GGA-PBE gives SiC [P3m1] (pressurized to 7.5 GPa) a hole mass (harmonic mean over directions) of 0.584 m_e. In experiments on SiC (6H, P63mc) at ambient pressure, the hole mass is 1 m_e. GGA-PBEsol gives rock-salt SrSe (+1.5% [001] uniaxial strain) a hole mass (harmonic mean over directions) of 0.406 m_e, a shear modulus (Hill average) of 28.56 GPa, a Young's modulus (Hill average) of 70.23 GPa, an energy relative to the unstrained cell of 1.945 meV/atom and a uniaxial stress, positive in tension of 1.406 GPa. GGA-PBE gives zinc-blende CdTe [F-43m] (-3% [001] uniaxial strain) a hole mass (harmonic mean over directions) of 0.127 m_e, an energy relative to the unstrained cell of 2.276 meV/atom and a uniaxial stress, positive in tension of -0.637 GPa. Experiment gives unstrained CdTe (zincblende, F-43m) a hole mass of 0.66 m_e. rev-vdW-DF2 predicts that Mg3PbSe4 [P-43m] has a hole mass (harmonic mean over directions) of 0.709 m_e. GGA-PBEsol predicts that K2PtBr4 [P4/mmm] (-1% biaxial strain in the (001) plane) (remark: doubtful) has a hole mass (harmonic mean over directions) of 3.238 m_e. LDA predicts that rock-salt RbI [Fm-3m] has a hole mass (harmonic mean over directions) of 0.890 m_e, a shear modulus (Hill average) of 6.29 GPa, a Young's modulus (Hill average) of 16.54 GPa, an elastic constant C11 of 38.06 GPa, an elastic constant C12 of 3.18 GPa and an elastic constant C44 of 2.66 GPa. When RbI (Fm-3m) is measured, the shear modulus is 5.02 GPa (rock salt, 300 K, Hill average of measured single-crystal constants, ultrasonic pulse), the Young's modulus is 13 GPa (polycrystal, 298 K), the C11 is 25.6 GPa (single crystal, 298 K, adiabatic), the C12 is 3.82 GPa (cubic, single crystal, 300 K) and the C44 is 2.81 GPa (rock salt, single crystal). GGA-PBEsol predicts that B1 NaBr (pressurized to 2 GPa) has a hole mass (harmonic mean over directions) of 0.874 m_e, a shear modulus (Hill average) of 15.14 GPa, a Young's modulus (Hill average) of 39.14 GPa, an elastic constant C11 of 68.63 GPa and an elastic constant C12 of 12.83 GPa. As measured, NaBr (Fm-3m) at ambient pressure has a shear modulus of 12 GPa (polycrystal, 298 K), a Young's modulus of 29 GPa, a C11 of 39.65 GPa (300 K) and a C12 of 10.01 GPa (300 K). LDA gives BeZnS2 [P-4m2] a hole mass (harmonic mean over directions) of 0.428 m_e.